Computed values

r2SCAN+rVV10 run on Ba2CdS3 (Pnma) finished: volume per atom = 27.9 Å³ per atom; vs experimental value: volume = 27.77 Å³/atom (diffraction)